Calculated properties

r²SCAN gives Rh4AuMg3 (I41/amd) (at 7.5 GPa) an average volume per atom of 14.3 Å³ per atom. r²SCAN gives Mn (P6_3/mmc) (under 10 GPa) a calculated VBM–CBM gap of 0.00 eV. As measured, Mn (P4132) at ambient pressure has a band gap of 0 eV (a metal, no gap).